We ran PET-OMat-S+D3(BJ) (machine-learned potential) on NaNdS2 (R-3m) (-1% biaxial strain in the (0001) plane) (remark: without LO-TO splitting) and found that its highest optical phonon frequency at Γ is 274 cm-1.
We ran LDA on Al₂NP (P6̄m2) (remark: without LO-TO splitting) and found that its highest optical phonon frequency at Γ is 759 cm-1.
We ran PET-OMat-S (machine-learned potential) on Zr₂CrB₂ (P4/mbm) (remark: not the ground state; without LO-TO splitting) and found that its highest optical phonon frequency at Γ is 649 cm-1.
We ran CHGNet 0.3.0 (machine-learned potential) on LiI (P6₃mc) (remark: without LO-TO splitting) and found that its highest optical phonon frequency at Γ is 254 cm-1. In experiments on LiI (Fm-3m), the highest zone-centre phonon is 144 cm⁻¹ (film, far-infrared transmission).
We ran PET-OMat-S (machine-learned potential) on LuFePt (Imma) (remark: without LO-TO splitting) and found that its highest optical phonon frequency at Γ is 271 cm-1.
When Ni₂Si (Fm3̄m) is calculated with PBE (remark: without LO-TO splitting), the highest optical phonon frequency at Γ is 385 cm-1.
We ran PBEsol on NaBiSe2 (R-3m) (on the lattice of AgBiSe2) (remark: without LO-TO splitting) and found that its highest optical phonon frequency at Γ is 192 cm-1.
We ran LAK on LuScO3 (P3m1) (remark: without LO-TO splitting) and found that its highest optical phonon frequency at Γ is 561 cm-1.